Calculated properties

[r2SCAN] ordered Sc₂Se₁.₅S₀.₅Te [C2], (010) in-plane biaxial strain of -2%: length of lattice vector a = 6.487 Å, b-axis lattice constant = 12.86 Å, unit-cell parameter c = 6.487 Å, theoretical density = 4.508 g/cm3, avg. NN distance rNN = 2.653 Å, min. Te–1NN distance = 2.883 Å
[PBEsol+DMFT] NbNiGa [F4̄3m]: largest long-lived d-shell local moment in the paramagnetic state = 0.018 μB, instantaneous d-shell moment (maximum over sites) = 1.748 μB
[GAM] LiHg₂TlSe₂S₂ [C2]: heat of formation = -0.25 eV atom⁻¹
[r2SCAN] CaLa2InN [P4/mmm]: atomic volume = 26.1 Å³/atom
[r2SCAN] WAlS₄ [Cmmm]: average DOS within approximately ±0.4 eV of the Fermi level = 0.506 states/eV per atom
[r2SCAN] CsRbK2Au2Sb2 [Pm], -0.5% biaxial strain in the (001) plane: longest center-to-vertex distance in the Au coordination polyhedron = 2.659 Å, strain perpendicular to the (001) plane = 0.759 %
[rMGGAC] Al₂SSe₂ [C2/m]: harmonic mean of the directional hole effective masses = 1.091 m_0
[PBEsol] NiPt₃Si₈ [Pm3̄m]: atomic volume = 15.2 Å³/atom
[HSE12] Ga₂Te₅ [I4/m]: calculated Eg (direct) = 1.913 eV; vs experimental value: Ga2Te5 (I4/m): smallest direct gap 1.36 eV (film, optical absorption corrected for scattering)
[r2SCAN+rVV10] Nb2Ni [Fmmm]: calculated band-gap energy = 0.00 eV
[PBEsol] Ta₃Ru [Immm]: heat of formation = -0.24 eV atom⁻¹
[SevenNet-0 (machine-learned potential)] Zr₄TiHfN₆ [P3m1]: GH = 104.4 GPa, Young's modulus (Voigt–Reuss–Hill average) = 276.9 GPa, elastic modulus C11 = 400.9 GPa, elastic modulus C12 = 192.6 GPa, elastic modulus C13 = 212.4 GPa, elastic modulus C33 = 355.7 GPa